{"compound": "Ga4In2SeS5", "system": "sheet", "method": "DFT-r2SCAN", "cell length a [angstrom]": 3.712, "b-axis lattice constant [angstrom]": 19.32, "distance between the outermost atomic planes [angstrom]": 5.144}
{"compound": "triclinic Ga7InAs8", "space_group": "P1, triclinic", "system": "neutral gallium vacancy (V(Ga)) (site 7 of 7), 32-atom host supercell", "method": "DFT-r2SCAN", "remark": "doubtful", "total magnetic moment per cell [μB]": 0.347, "largest on-site spin moment [μB]": 0.046}
{"compound": "(100)-oriented orthorhombic PtTiSi2 surface", "space_group": "Pmn21, orthorhombic", "system": "d_slab = 8.1 Å", "method": "DFT-PBEsol", "vacuum work function [eV]": 4.48}
{"compound": "L11 CuPt", "space_group": "R-3m, rhombohedral", "system": "silver-for-copper substitution (Ag(Cu)), doped with 12.5% silver", "method": "DFT-PBEsol", "average DOS within approximately ±0.4 eV of the Fermi level [states/eV per atom]": 0.493}
{"compound": "rhombohedral AlInPAs", "space_group": "R3m, rhombohedral", "method": "PBE+D3(BJ)", "remark": "doubtful: it includes the strain energy of another functional's geometry", "formation enthalpy [eV atom⁻¹]": -0.28}
{"compound": "monoclinic NbYO4", "space_group": "P2/c, monoclinic", "method": "DFT-HSE06", "theoretical band-gap energy [eV]": 4.86, "measured": "NbYO4 (C2/c): optical gap = 4.1 eV (absorbance spectrum)"}
{"compound": "3C-SiC", "system": "boron-for-silicon substitution (B(Si)), 1-in-27 replacement", "method": "DFT-PBE", "cell length a [angstrom]": 4.362, "⟨d⟩ from the doped site to its 4 NNs [angstrom]": 1.766, "relative variation of the volume per atom [%]": -1.202}
{"compound": "rhombohedral LaSr3Si8", "space_group": "R32, rhombohedral", "system": "arsenic-for-silicon substitution (As(Si)) (site 1 of 2), 1-in-16 replacement", "method": "DFT-PBE", "energy of substitution [eV]": -0.25}
{"compound": "HfSiO4", "space_group": "I41/amd", "method": "DFT (LDA)", "density ρ [g/cm3]": 7.130, "mean nearest-neighbour distance [angstrom]": 1.698, "cell length a [angstrom]": 6.524, "c [angstrom]": 5.922, "average distance between Hf and its 8 nearest neighbours [angstrom]": 2.165, "measured": "density = 7 g/cm³ (tetragonal, 298 K), a = 6.571, c = 5.972 Å (zircon-type tetragonal, ceramic, 300 K, X-ray diffraction)"}
{"compound": "In3GaSbP3", "space_group": "R3m", "method": "DFT-PBEsol", "Hill-averaged shear modulus GH [GPa]": 30.21, "VRH-averaged elastic modulus E [GPa]": 77.83, "maximum zone-centre vibrational frequency of the computational cell [cm^-1]": 308.0, "mixing energy relative to In3GaP4 and In3GaSb4 in the P-43m structure [meV per atom]": 44.58, "Hill-averaged Poisson ratio": 0.288, "Vickers hardness HV from an empirical formula [GPa]": 4.561}
{"compound": "rock-salt PbSe", "space_group": "Fm-3m", "system": "As substituting for Se, 1 in 16", "method": "AM05", "energy of substitution [eV]": 1.62}
{"compound": "monoclinic Mo2SSe3", "space_group": "Cm, monoclinic", "method": "PBE+D3(BJ)", "atomic volume [Å³ per atom]": 19.1}
{"compound": "(100)-oriented monoclinic Ti3CN2 surface", "space_group": "P21/m, monoclinic", "system": "d_slab = 10.5 Å", "method": "DFT (LDA)", "vacuum work function [eV]": 4.02}
{"compound": "(100)-oriented tetragonal Al2BaTe4 surface", "space_group": "I422, tetragonal", "system": "d_slab = 16.9 Å", "method": "DFT-r2SCAN", "remark": "doubtful: it includes the strain energy of another functional's geometry", "surface energy [J/m²]": 0.18}
{"compound": "(11-20)-oriented rhombohedral Cs2O surface", "space_group": "R-3m, rhombohedral", "system": "d_slab = 10.6 Å", "method": "DFT-PBE", "mean nearest-neighbour distance [angstrom]": 2.720, "vertical distance between the film's topmost and bottommost nuclei [angstrom]": 8.874, "minimum nearest-neighbour distance [angstrom]": 2.600}
{"compound": "(100)-oriented monoclinic Sn4CuAu3 surface", "space_group": "C2/m, monoclinic", "system": "d_slab = 16.5 Å", "method": "DFT-PBE", "average DOS within approximately ±0.2 eV of the Fermi level [states/eV per atom]": 0.464}
{"compound": "trigonal Ta2SrBa3O9", "space_group": "P-3m1, trigonal", "system": "neutral oxygen vacancy (V(O)) (6-fold site), relative to the pure elements, supercell of 30 atoms", "method": "DFT-PBE", "remark": "doubtful: it includes the strain energy of another functional's geometry", "ΔEf [eV]": 6.26}
{"compound": "monoclinic Bi4SeTe5", "space_group": "P2/m, monoclinic", "method": "DFT-HSE06", "theoretical smallest valence-to-conduction band gap at the same k-point [eV]": 0.551}
{"compound": "trigonal Ga2SeS", "space_group": "P3m1, trigonal", "system": "bromine-for-selenium substitution (Br(Se)) (site 1 of 2), 1-in-8 replacement", "method": "PBE+D3(BJ)", "cell length a [angstrom]": 3.709, "c [angstrom]": 15.60, "⟨d⟩ from the doped site to its 3 NNs [angstrom]": 2.680, "relative variation of the volume per atom [%]": 0.670}
{"compound": "(010)-oriented orthorhombic NbZr2CN2 surface", "space_group": "Imm2, orthorhombic", "system": "d_slab = 9.1 Å", "method": "DFT-PBEsol", "theoretical band-gap energy [eV]": 0.00}
{"compound": "trigonal In4Te2SeS", "space_group": "P3m1, trigonal", "system": "arsenic-for-selenium substitution (As(Se)), 1-in-4 replacement", "method": "PBE+D3(BJ)", "cell length a [angstrom]": 4.150, "c [angstrom]": 16.49, "⟨d⟩ from the doped site to its 3 NNs [angstrom]": 2.630, "relative variation of the volume per atom [%]": -1.026}
{"compound": "Bi2Sb2SeTe5", "space_group": "Pm", "system": "sheet, 2 layers", "method": "r²SCAN+D4", "remark": "doubtful", "electron affinity (EA) [eV]": 4.25}
{"compound": "CuAu3", "space_group": "Pm-3m", "system": "(111) surface, 6.9 Å film", "method": "DFT-r2SCAN", "remark": "doubtful: it includes the strain energy of another functional's geometry", "surface energy [J/m²]": 0.92}
{"compound": "ZrCuSiAs", "space_group": "P4/nmm", "system": "Ga substituting for Si, 25% Ga", "method": "DFT-PBE", "average DOS within approximately ±0.4 eV of the Fermi level [states/eV per atom]": 0.213}